Simulation summary

r²SCAN+D3(BJ)-ATM gives AuSn4Sb (space group No. 166) a volume of 27.6 Å³ per atom. r2SCAN predicts that ZrSnGe2O8 (space group Cmmm) (2 + 2 superlattice) has a volume of 10.9 Å³ per atom. r2SCAN gives Mg2Cd2Hg2S4TeSe (space group No. 8) ((2+2) SL) a volume of 26.8 Å³ per atom. rVV10 predicts that ZrSnS2TeSe (space group No. 6) ((2+2) SL) has a volume of 27.1 Å³ per atom. As measured, CeS2 (Pnma) has a volume of 22.42 Å³/atom (diffraction). MS-PBEl gives cerium disulfide (CeS2) (space group No. 225) a volume of 23.6 Å³ per atom. OFR2 gives ZnCdAs4 (space group P2221) (2 + 2 superlattice) a volume of 22.8 Å³ per atom. PBEsol gives CaMgTaN3 (space group C2) a volume of 13.8 Å³ per atom. LDA gives ordered In0.5Ga0.25Al0.25As (space group No. 8) a volume of 25.1 Å³ per atom.